{"formula": "Ca2BaF6", "sg": "P-3m1", "case": "P3m1 order with 33% unlike pairs", "xc": "PBEsol", "energy relative to the P-3m1 order with 33% unlike pairs [meV/atom]": 0.152}
{"formula": "GaAlO3", "sg": "R3m", "case": "-1.6% biaxial strain in the (11-20) plane", "xc": "PBEsol", "lattice constant a [Å]": 3.051, "lattice constant c [Å]": 17.26, "density [g/cm³]": 5.101, "mean distance to the nearest neighbour [Å]": 1.869, "shortest distance from O to its first shell of neighbours [Å]": 1.773, "longest distance from O to its first shell of neighbours [Å]": 2.046}
{"formula": "BaSrGa4Te8", "sg": "C2", "xc": "PET-OMat-S (machine-learned potential)", "shear modulus (Hill average) [GPa]": 12.66, "Young's modulus (Hill average) [GPa]": 31.54}
{"formula": "In2Cu2SSe3", "sg": "C2", "xc": "rSCAN", "remark": "doubtful: the gap is so narrow that the bands may be inverted", "hole mass (harmonic mean over directions) [m_e]": 0.624}
{"formula": "Mo4Ta", "sg": "R-3m", "xc": "PET-OMAD-S (machine-learned potential)", "energy of formation [eV per atom]": 0.34}
{"formula": "ReMoS2Se2", "sg": "P-6m2", "case": "-0.5% uniaxial strain along [1-100]", "xc": "PBE+D3(BJ)", "density of states within about 0.2 eV of the Fermi level [states/eV per atom]": 0.377, "energy relative to the unstrained cell [meV/atom]": 0.249, "uniaxial stress, positive in tension [GPa]": -0.855}
{"formula": "SnPbO2", "sg": "P4mm", "case": "+2% uniaxial strain along [001], other dimensions held", "xc": "HSE06@PBE", "calculated band gap [eV]": 1.22}
{"formula": "AlGa2In3P6", "sg": "Cm", "case": "+1.5% biaxial strain in the (001) plane", "xc": "HSE06@PBE", "calculated smallest direct gap [eV]": 1.804}
{"formula": "CaB6", "sg": "Pm-3m", "xc": "r²SCAN", "lowest optical phonon at the zone centre (negative if imaginary) [cm⁻¹]": 138.7}
{"formula": "westerveldite (iron arsenide)", "xc": "r²SCAN", "remark": "doubtful: the average over energy may be far from the value at the Fermi level itself, and can even change the other way", "density of states within about 0.4 eV of the Fermi level [states/eV per atom]": 0.243}
{"formula": "Ge2C3", "sg": "R3m", "case": "on the lattice of Si2C3", "xc": "LDA", "density of states within about 0.2 eV of the Fermi level [states/eV per atom]": 0.160}
{"formula": "FeOsSb3As", "sg": "Pm", "xc": "r²SCAN", "remark": "doubtful: it includes the strain energy of another functional's geometry", "energy of formation [eV per atom]": 0.00}
{"formula": "fcc rhodium metal", "xc": "PBE", "density of states within about 0.2 eV of the Fermi level [states/eV per atom]": 1.400, "mean Fermi velocity [10⁵ m/s]": 5.798, "shear modulus (Hill average) [GPa]": 151.2, "Young's modulus (Hill average) [GPa]": 378.4, "elastic constant C11 [GPa]": 406.8, "elastic constant C12 [GPa]": 177.4, "measured": "shear modulus = 149.9 GPa, Young's modulus = 372 GPa (fcc), C11 = 413 GPa (fcc, 300 K), C12 = 193.5 GPa (single crystal, 300 K)"}
{"formula": "Sn5SSe9", "sg": "P3m1", "xc": "PBE+D3(BJ)", "energy of formation [eV per atom]": -0.38}
{"formula": "ordered Ga0.5Al0.5Sb", "sg": "Cm", "case": "+0.8% uniaxial strain along [001]", "xc": "r²SCAN+rVV10", "mean electron mass [electron masses]": 0.12}
{"formula": "CuSnO2", "case": "two-dimensional crystal, +1.5% uniaxial strain in its plane, at right angles to a shortest lattice vector", "xc": "PBE", "remark": "doubtful", "density of states within about 0.2 eV of the Fermi level [states/eV per atom]": 0.290}
{"formula": "ordered Hf0.5Ti0.5N", "sg": "P-6m2", "case": "on the lattice of HfZrN2", "xc": "PBE", "remark": "doubtful", "mean Fermi velocity [10⁵ m/s]": 3.527}
{"formula": "rutile molybdenum dioxide", "sg": "P42/mnm", "xc": "PBE", "volume [Å³ per atom]": 11.6, "measured": "volume = 11.02 Å³/atom (diffraction)"}
{"formula": "HfC (hafnium monocarbide)", "sg": "P63/mmc", "xc": "CHGNet 0.3.0 (machine-learned potential)", "volume [Å³ per atom]": 13.2}
{"formula": "AlIn2As3", "sg": "Pm", "xc": "MACE-MPA-0 (machine-learned potential)", "volume [Å³ per atom]": 27.4}
{"formula": "CsTlCl3", "sg": "Fm-3m", "case": "-1% uniaxial strain along [110]", "xc": "LDA", "remark": "doubtful", "hole mass (harmonic mean over directions) [m_e]": 0.579}
{"formula": "ordered InP0.75As0.25", "sg": "Pm", "xc": "r²SCAN", "shear modulus (Hill average) [GPa]": 32.75, "Young's modulus (Hill average) [GPa]": 84.21, "Poisson's ratio (Hill average)": 0.286, "Vickers hardness (empirical estimate) [GPa]": 4.945, "longitudinal speed of sound in a polycrystal [km/s]": 4.704}
{"formula": "FeAlO3", "sg": "R32", "case": "at 6 GPa", "xc": "PBEsol", "lowest optical phonon at the zone centre (negative if imaginary) [cm⁻¹]": 220.5}
{"formula": "Au4MgGe", "sg": "P-6m2", "xc": "WC", "density of states within about 0.2 eV of the Fermi level [states/eV per atom]": 0.357}